Calculated properties

cubic MnS$_2$ (Fd$\bar{3}$m, No. 227) was studied in SevenNet-0 (machine-learned potential), where its mean atomic volume equals 18.9 Å3/atom. Experiment gives MnS2 (Pa-3) a volume of 18.76 Å³/atom (diffraction).